Calculated properties

Compound, Space group, Case, Theory, Calculated band-gap energy [eV], experimental value
CrTaO4 (chromium tantalate), "Cmmm, No. 65", ε_biax = -3% in the (001) plane, DFT-PBEsol, 0.00, "unstrained CrTaO4 (alloy, P42/mnm): band gap = 2.82 eV (UV-vis diffuse reflectance)"
Zn2MgO3, "Imm2, No. 44", 5 GPa, HSE06@PBE, 3.38, "Zn2MgO3 (alloy, P63mc): band gap = 3.99 eV (film, optical transmission)"
wurtzite boron phosphide, "P63mc, No. 186", uniaxial strain ∥ [11-20]: +3%, DFT-r2SCAN, 0.78, unstrained BP (F-43m): band gap = 2.0 eV (298 K)
Hf2SeSF4, "P4/mmm, No. 123", -, HSE06@PBE, 2.21, -
AlPO4 (aluminum phosphate), "P3121, No. 152", 15 GPa, DFT-HSE06, 8.35, AlPO4 (phase not stated) at ambient pressure: optical gap = 8.1 eV
cubic perovskite barium stannate, -, 6 GPa, r2SCAN+rVV10, 1.59, "BaSnO3 (cubic perovskite, Pm-3m) at ambient pressure: band gap = 3.17 eV (single crystal, 5 K, optical absorption)"
ordered Sn0.25Si0.75C, "P-43m, No. 215", uniaxial strain ∥ [111]: +0.5%, GW (G0W0 from PBE), 2.43, -
ReMo2WS8, "P-6m2, No. 187", uniaxial strain ∥ [11-20]: +3%, PBE+D3(BJ), 0.00, -
SnGe2Si3N8, Pm, -, HSE06@PBE, 3.96, -
Ge11Si, Cm, +0.5% biaxial strain in the (010) plane, optB86b-vdW, 0.00, -
Al4PAs3, Cm, Cm order with 42% unlike pairs, DFT (LDA), 1.35, -
WTaS2Se2, "P3m1, No. 156", ε_biax = -2.4% in the (0001) plane, DFT-PBE, 0.00, -
ZrTe2 (zirconium ditelluride), "P-3m1, No. 164", ε_biax = +1.5% in the (0001) plane, DFT-r2SCAN, 0.00, -
FeBr2, -, "sheet, +3% biaxial strain in its plane", LDA (VWN), 0.00, -
YLa3O6, "P3m1, No. 156", -, DFT-PBE, 3.93, -
MgCd2ZnTe4, Cm, -, DFT (LDA), 1.08, -
Sc2PCl, "Fmmm, No. 69", -, DFT-PBEsol, 0.00, -
CeZn5, P6/mmm, +2.4% biaxial strain in the (11-20) plane, DFT-PBE, 0.00, -
Sr2ZrSnO6, P4/mmm, -, DFT-PBEsol, 3.71, -
Sn2ZnCdSb4, "I-4, No. 82", uniaxial strain ∥ [100]: -3%, DFT-PBE, 0.00, -
GeS (germanium monosulfide), -, "atomically thin sheet, both in-plane lattice constants changed by +0.5%", DFT-PBE, 1.79, -
2H-silver gallium oxide, -, -, GW (G0W0 from PBE), 2.07, "AgGaO2 (β, cristobalite type): band gap = 2.18 eV"
Mg2CdZnS4, Pm, +2.25% biaxial strain in the (010) plane, HSE06@PBE, 2.92, -
Fe13Co3, P4/mmm, -, WC, 0.00, -
TiSi (titanium monosilicide), "Cmmm, No. 65", ε_biax = -1% in the (010) plane, DFT-PBEsol, 0.00, "unstrained TiSi (Pnma): band gap = 0 eV (metallic, no gap)"
PbInAsI2, "P-6m2, No. 187", -, r2SCAN+rVV10, 0.00, -
beta-silver iodide, -, -, DFT-r2SCAN, 1.84, "band gap = 2.8 eV (wurtzite, 300 K)"
MoWV2S8, "P-6m2, No. 187", uniaxial strain ∥ [1-100]: -1%, PBE+D3(BJ), 0.00, -
TiZrHf2O8, "P-42m, No. 111", -, PBEsol0, 5.86, -
TlYGe2N4, I-4, -, vdW-DF2, 0.90, -
TiZrBa2O6, "Fm-3m, No. 225", "+3% strain along the [001] axis, no transverse cell relaxation", DFT-HSE06, 3.80, "unstrained TiZrBa2O6 (alloy, Pm-3m): band gap = 3.3 eV (diffuse reflectance)"
AlLuGa2O6, "R3, No. 146", -, HSE06@PBE, 5.09, -